Simulation summary

| Formula | Space group | System | Theory | Result | measured |
|---|---|---|---|---|---|
| ordered Sc0.6In0.2Al0.2N | R3m | - | PET-OMat-S (machine-learned potential) | G_VRH 113.9 GPa; VRH-averaged elastic modulus E 286.1 GPa; C11 373.9 GPa; C12 124.6 GPa; C13 90.29 GPa; C33 397.2 GPa | - |
| ZrSiC2 | P3m1 | - | revTPSS | theoretical band gap E_g 0.57 eV | - |
| Th2Co17 | R-3m | - | LDA | theoretical band gap E_g 0.00 eV | - |
| ZrNbO4 | P-4m2 | - | LDA | C33 356.5 GPa; C44 43.25 GPa; isotropic Poisson ratio (VRH) 0.329; longitudinal acoustic velocity (polycrystalline average) 7.180 km/s; isotropic aggregate V_S 3.621 km/s; Debye temperature from elastic constants 553.9 K | - |
| Ti5C2N3 | I4/mmm | - | PBEsol | density 5.315 g/cc; ⟨d_NN⟩ 2.101 Å; cell parameter a 3.000 Å; cell length c 21.20 Å; average distance from the Ti site to its 6 nearest neighbors 2.121 Å | - |
| HgSiAsBi | R3m | - | LDA | formation energy per atom 0.33 eV per atom | - |
| Ga3ScO6 | R3 | R3 order with 50% unlike pairs | MACE-MPA-0+D3(BJ) (machine-learned potential) | atomic volume 10.3 Å³ per atom | - |
| GeSe | - | 2D slab, -1% biaxial strain in its plane | HSE06@PBE | theoretical band gap E_g 1.11 eV | - |
| CoPdNi2Si8 | Cm | - | PBEsol | formation energy per atom -0.44 eV per atom | - |
| Na6Cl5Br | Cmmm | -1.5% biaxial strain in the (010) plane | PBE | cell parameter a 5.665 Å; b-axis length 17.35 Å; cell length c 5.661 Å; density 2.358 g/cc; ⟨d_NN⟩ 2.823 Å; minimum first-shell distance around Na 2.806 Å | - |
| CaAl2Si2 | P-3m1 | +1% biaxial strain in the (0001) plane | r2SCAN | lowest optical phonon frequency at Γ (imaginary shown as negative) 123.1 cm⁻¹ | - |
| LiIrAl2 | Fm-3m | - | PBEsol | cell parameter a 5.993 Å; density 7.812 g/cc; ⟨d_NN⟩ 2.595 Å | a = 6.006 Å (diffraction) |